Computed values

Formula  Symmetry  Case  measured  Theory  Remark  Result
Cd8Zr3TiO16  P2, #3  -  -  HSE06 hybrid DFT  -  median energy of the optical transitions 8.661 eV
TiTe2  R-3m  neutral Ti vacancy, 36-atom cell  -  HSE12s  -  density of states within about 0.4 eV of the Fermi level 0.280 states/eV per atom
Sb2SeTe2  C2/m, #12  nanosheet, 1-layer slab  bulk Sb2SeTe2 (R-3m): band gap 0.34 eV (296 K, optical transmission)  HSE06 hybrid DFT  -  computed band gap 0.92 eV
Ba2MgS2I2  I4/mmm, #139  (100) surface, 5.0 Å thick layer  -  WC  doubtful: it includes the strain energy of another functional's geometry  surface energy 0.43 J/m²